compound & symmetry & case & theory & result & experiment \\
\hline
Al₄CoTi₂ & Cm, monoclinic & - & r²SCAN & lattice constant a 9.975 Å; lattice constant b 3.029 Å; lattice constant c 6.943 Å; density 4.204 g/cm³; mean distance to the nearest neighbour 2.560 Å; β of the conventional cell 98.60 ° & - \\
Ba₅O₁₄V₅ & P3̄m1, trigonal & - & r²SCAN & lattice constant a 5.772 Å; lattice constant c 12.04 Å; density 5.570 g/cm³; mean distance to the nearest neighbour 2.037 Å; shortest distance from O to its first shell of neighbours 1.701 Å; longest distance from O to its first shell of neighbours 2.006 Å & a = 5.78, c = 11.897 Å (powder, Guinier XRD) \\
Au₂CoGeS₄ & Pmn2₁, orthorhombic & without spin polarization & r²SCAN & lattice constant a 7.408 Å; lattice constant b 7.173 Å; lattice constant c 6.093 Å; density 6.706 g/cm³; mean distance to the nearest neighbour 2.238 Å & - \\
AgBaScSe₃ & P2₁/m, monoclinic & - & r²SCAN & lattice constant a 8.343 Å; lattice constant b 4.154 Å; lattice constant c 9.474 Å; density 5.587 g/cm³; mean distance to the nearest neighbour 2.764 Å; β of the conventional cell 107.4 ° & - \\
RhSb2 & P21/c & -1.2% uniaxial strain along [100] & r²SCAN & lattice constant a 6.577 Å; lattice constant b 6.617 Å; lattice constant c 6.730 Å; density 8.707 g/cm³; mean distance to the nearest neighbour 2.624 Å; shortest distance from Sb to its first shell of neighbours 2.601 Å & RhSb2 (P21/c): a = 6.616, b = 6.56, c = 6.686 Å (powder, on the paper's own axes); unstrained RhSb2 (P21/c): density = 9 g/cm³ (X-ray density) \\
manganese ditelluride & Cmce, orthorhombic & - & r2SCAN+rVV10 & lattice constant a 3.930 Å; lattice constant b 6.712 Å; lattice constant c 12.28 Å; density 6.360 g/cm³; mean distance to the nearest neighbour 2.706 Å & MnTe2 (Pa-3): density = 6.15 g/cm³ (from lattice constant) \\
Ge₅Pb₂Sn & Pmm2, orthorhombic & - & r²SCAN & lattice constant a 4.261 Å; lattice constant b 8.676 Å; lattice constant c 6.199 Å; density 6.495 g/cm³; mean distance to the nearest neighbour 2.575 Å; shortest distance from Pb to its first shell of neighbours 2.706 Å & - \\
W5Ge3 & I4/mcm & -2% biaxial strain in the (001) plane & r²SCAN & lattice constant a 9.630 Å; lattice constant c 5.129 Å; density 15.88 g/cm³; mean distance to the nearest neighbour 2.541 Å; shortest distance from Ge to its first shell of neighbours 2.533 Å; longest distance from Ge to its first shell of neighbours 2.898 Å & W5Ge3 (Cr5B3 type, I4/mcm): a = 6.25, c = 11.72 Å (quenched from 77 kbar synthesis, X-ray powder diffraction) \\
AgAlCo & P3m1, trigonal & - & PBEsol & lattice constant a 2.755 Å; lattice constant c 12.94 Å; density 7.567 g/cm³; mean distance to the nearest neighbour 2.582 Å & - \\
RuSiZr & P6̄2m, hexagonal & +4.5% axial strain in the [112̄0] direction & r²SCAN & lattice constant a 6.718 Å; lattice constant c 3.636 Å; density 7.535 g/cm³; mean distance to the nearest neighbour 2.575 Å; shortest distance from Zr to its first shell of neighbours 2.725 Å; longest distance from Zr to its first shell of neighbours 3.089 Å & unstrained RuSiZr (P-62m): a = 6.684, c = 3.672 Å (diffraction) \\
In₂S₈Zn₅ & I4̄m2, tetragonal & +0.8% axial strain in the [110] direction & HSE06 & lattice constant a 7.748 Å; lattice constant c 10.97 Å; density 4.099 g/cm³; mean distance to the nearest neighbour 2.346 Å; shortest distance from S to its first shell of neighbours 2.313 Å; longest distance from S to its first shell of neighbours 2.511 Å & - \\
Al₆AsN₅ & R3, rhombohedral & biaxially strained by +0.5% in the (0001) plane & HSE06 & lattice constant a 5.657 Å; lattice constant c 15.62 Å; density 3.531 g/cm³; mean distance to the nearest neighbour 1.946 Å; shortest distance from As to its first shell of neighbours 2.284 Å; longest distance from As to its first shell of neighbours 2.297 Å & - \\
elemental chlorine & Cmce, orthorhombic & at 3 GPa & HSE06+D3 & lattice constant a 5.964 Å; lattice constant b 4.006 Å; lattice constant c 7.949 Å; density 2.479 g/cm³; mean distance to the nearest neighbour 1.970 Å; shortest distance from Cl to its first shell of neighbours 1.970 Å & Cl (Cmce): a = 6.29, b = 4.5, c = 8.21 Å (diffraction, on the paper's own axes); Cl2 (orthorhombic, Cmce) at ambient pressure: density = 2030 kg/m³, or 2.03 g/cm³ \\
CuHfZr & P4/nmm, tetragonal & - & r²SCAN & lattice constant a 3.181 Å; lattice constant c 11.19 Å; density 9.776 g/cm³; mean distance to the nearest neighbour 2.827 Å; shortest distance from Cu to another atom 2.798 Å & - \\
AgCoLa₂ & P2₁/m, monoclinic & - & r²SCAN & lattice constant a 5.875 Å; lattice constant b 4.540 Å; lattice constant c 8.118 Å; density 7.280 g/cm³; mean distance to the nearest neighbour 2.748 Å; β of the conventional cell 110.5 ° & - \\
cadmium(II) oxide & Pm3̄m, cubic & - & r²SCAN & lattice constant a 2.900 Å; density 8.744 g/cm³; mean distance to the nearest neighbour 2.511 Å; shortest distance from Cd to its first shell of neighbours 2.511 Å; longest distance from Cd to its first shell of neighbours 2.511 Å & CdO (cubic, Fm-3m): density = 8150 kg/m³ (298 K) \\
W8Pt & I4/mmm & at 12 GPa & r²SCAN & lattice constant a 9.329 Å; lattice constant c 3.190 Å; density 19.93 g/cm³; mean distance to the nearest neighbour 2.687 Å; shortest distance from W to its first shell of neighbours 2.654 Å; longest distance from W to its first shell of neighbours 3.190 Å & - \\
BaPdGa6 & P4/mmm & +2% biaxial strain in the (001) plane & r²SCAN & lattice constant a 4.565 Å; lattice constant c 7.963 Å; density 6.627 g/cm³; mean distance to the nearest neighbour 2.715 Å; shortest distance from Ga to its first shell of neighbours 2.570 Å; longest distance from Ga to its first shell of neighbours 2.671 Å & - \\
In3Ga5P7Sb & Pm & - & r²SCAN & lattice constant a 6.987 Å; lattice constant b 4.022 Å; lattice constant c 13.44 Å; density 4.603 g/cm³; mean distance to the nearest neighbour 2.424 Å; β of the conventional cell 99.91 ° & - \\
Zr4NiPt3Ge4 & Pm & -3% uniaxial strain along [010] & r²SCAN & lattice constant a 6.743 Å; lattice constant b 3.838 Å; lattice constant c 7.689 Å; density 10.84 g/cm³; mean distance to the nearest neighbour 2.569 Å; shortest distance from Pt to its first shell of neighbours 2.487 Å & - \\
C8H6N2O2Te4 & P-1 & -1.5% biaxial strain in the (010) plane & r2SCAN+D3(BJ) & lattice constant a 4.179 Å; lattice constant b 6.889 Å; lattice constant c 11.37 Å; density 3.558 g/cm³; mean distance to the nearest neighbour 1.364 Å; shortest distance from Te to its first shell of neighbours 2.039 Å & - \\
Ge2TeSe & P4/mmm & -1% uniaxial strain along [110] & r2SCAN+rVV10 & lattice constant a 4.066 Å; lattice constant c 5.782 Å; density 6.112 g/cm³; mean distance to the nearest neighbour 2.861 Å; shortest distance from Te to its first shell of neighbours 2.861 Å; longest distance from Te to its first shell of neighbours 2.891 Å & - \\
AsSe₂ & C2/m, monoclinic & at 8 GPa & r2SCAN+D3(BJ) & lattice constant a 13.82 Å; lattice constant b 3.583 Å; lattice constant c 5.475 Å; density 6.484 g/cm³; mean distance to the nearest neighbour 2.450 Å; shortest distance from Se to its first shell of neighbours 2.387 Å & - \\
K3BiAs6Se12 & P-3 & +1% uniaxial strain along [1-100] & r²SCAN & lattice constant a 9.913 Å; lattice constant c 7.855 Å; density 4.306 g/cm³; mean distance to the nearest neighbour 2.561 Å; shortest distance from K to its first shell of neighbours 3.298 Å; longest distance from K to its first shell of neighbours 4.146 Å & unstrained K3BiAs6Se12 (P-3): a = 9.748, c = 7.652 Å (single crystal) \\
C₉H₇As₃ & P1̄, triclinic & - & r2SCAN+D3(BJ) & lattice constant a 4.170 Å; lattice constant b 9.613 Å; lattice constant c 13.54 Å; density 2.154 g/cm³; mean distance to the nearest neighbour 1.255 Å; shortest distance from H to its first shell of neighbours 1.081 Å & - \\
Fe₂N₃NaSr₂ & C2/c, monoclinic & -4.5% axial strain in the [100] direction & r²SCAN & lattice constant a 6.210 Å; lattice constant b 11.50 Å; lattice constant c 7.213 Å; density 4.539 g/cm³; mean distance to the nearest neighbour 2.116 Å; shortest distance from Fe to its first shell of neighbours 1.861 Å & - \\
GeNiO₂ & P1, triclinic & at 6 GPa & PBEsol & lattice constant a 4.195 Å; lattice constant b 4.813 Å; lattice constant c 5.080 Å; density 6.716 g/cm³; mean distance to the nearest neighbour 1.844 Å; shortest distance from O to its first shell of neighbours 1.805 Å & - \\
Sc2InS & R3m & - & r²SCAN & lattice constant a 3.555 Å; lattice constant c 23.10 Å; density 4.665 g/cm³; mean distance to the nearest neighbour 2.682 Å; shortest distance from In to its first shell of neighbours 3.118 Å; longest distance from In to its first shell of neighbours 3.125 Å & - \\
GaGePt₆ & I4̄2m, tetragonal & biaxially strained by +1.6% in the (001) plane & r²SCAN & lattice constant a 5.603 Å; lattice constant c 7.788 Å; density 17.83 g/cm³; mean distance to the nearest neighbour 2.568 Å; shortest distance from Ge to its first shell of neighbours 2.488 Å; longest distance from Ge to its first shell of neighbours 3.089 Å & - \\
Ag₂GeSn₃Te₆ & C2/m, monoclinic & - & r²SCAN & lattice constant a 18.76 Å; lattice constant b 4.303 Å; lattice constant c 8.603 Å; density 6.917 g/cm³; mean distance to the nearest neighbour 3.006 Å; β of the conventional cell 102.9 ° & - \\
Ag₄AuCuTe₈V₂ & I4̄m2, tetragonal & - & r²SCAN & lattice constant a 9.045 Å; lattice constant c 12.15 Å; density 6.064 g/cm³; mean distance to the nearest neighbour 2.624 Å & - \\
AgO₅Se₂ & C2/c, monoclinic & biaxially strained by -4.5% in the (001) plane & r2SCAN+D3(BJ) & lattice constant a 11.76 Å; lattice constant b 5.327 Å; lattice constant c 7.831 Å; density 4.958 g/cm³; mean distance to the nearest neighbour 1.749 Å; shortest distance from Se to its first shell of neighbours 1.672 Å & - \\